cubic In1 Te1 (space group Fm-3m, no. 225); revPBE; lattice parameter along the a axis: 6.349 angstrom; vs lab value: a = 6.18 Å (cubic rocksalt, 300 K, powder X-ray diffraction)
cubic C6 Cr23 (space group Fm-3m, no. 225); revPBE; lattice parameter along the a axis: 10.590 angstrom; vs lab value: a = 10.66 Å (face-centred cubic)
rhombohedral Sb2Te3 (space group R-3m); DFT-LDA; lattice parameter along the a axis: 4.245 angstrom; c: 29.534 angstrom; vs lab value: a = 4.26 Å
half-Heusler LiCdP; BLYP; lattice parameter along the a axis: 6.245 angstrom; vs lab value: a = 6.087 Å (MgAgAs type)
hexagonal Pd2Ge (space group P-62m, no. 189); r²SCAN-L; lattice parameter along the a axis: 6.713 angstrom; c: 3.549 angstrom; vs lab value: a = 6.67 Å (C22)
Heusler Co2MnGe; r²SCAN0; lattice parameter along the a axis: 5.913 angstrom; vs lab value: a = 5.74 Å (L2_1 Heusler)
orthorhombic Cs1 Se3 Y1 Zn1 (space group Cmcm, no. 63); B3LYP; lattice parameter along the a axis: 4.244 angstrom; length of lattice vector b: 16.500 angstrom; c: 11.186 angstrom; vs lab value: a = 4.141, b = 15.815, c = 10.928 Å (153 K, diffraction, on the paper's own axes)
cubic Ga5 O12 Y3 (space group Ia-3d, no. 230); vdW-DF2; lattice parameter along the a axis: 12.614 angstrom; vs lab value: a = 12.27 Å (garnet)
rhombohedral Cr2 O12 S3 (space group R-3, no. 148); vdW-DF3-opt2; lattice parameter along the a axis: 8.110 angstrom; c: 22.066 angstrom; vs lab value: a = 8.124, c = 21.944 Å (diffraction)
rhombohedral Cs1 I1 O3 (space group R3m, no. 160); RPBE; lattice parameter along the a axis: 7.007 angstrom; c: 9.370 angstrom; vs lab value: a = 6.605, c = 8.087 Å (296 K, diffraction)
α-WB (space group I4_1/amd, no. 141); DFT (PBE); lattice parameter along the a axis: 3.143 angstrom; c: 16.983 angstrom; vs lab value: a = 3.115, c = 16.93 Å (α, MoB type)
spinel FeCr2S4 (space group Fd-3m, no. 227); revTPSS; lattice parameter along the a axis: 9.879 angstrom; vs lab value: a = 9.97 Å (spinel)
tetragonal Cd1 I6 Tl4 (space group P4/mnc, no. 128); r²SCAN0; lattice parameter along the a axis: 9.302 angstrom; c: 9.833 angstrom; vs lab value: a = 9.229, c = 9.605 Å (293 K, diffraction)
orthorhombic Cd1 Sb1 (space group Pbca, no. 61); r²SCANh; lattice parameter along the a axis: 6.527 angstrom; length of lattice vector b: 8.314 angstrom; c: 8.617 angstrom; vs lab value: a = 6.471, b = 8.253, c = 8.526 Å (quoted from Almin, on the paper's own axes)
aragonite CaCO3 (space group Pnma, no. 62); DFT (PBE); lattice parameter along the a axis: 5.817 angstrom; length of lattice vector b: 5.006 angstrom; c: 8.023 angstrom; vs lab value: a = 5.742, b = 4.963, c = 7.968 Å (diffraction, on the paper's own axes)
α-Ge; PBE0; lattice parameter along the a axis: 5.677 angstrom; vs lab value: a = 5.65 Å (single crystal, 300 K)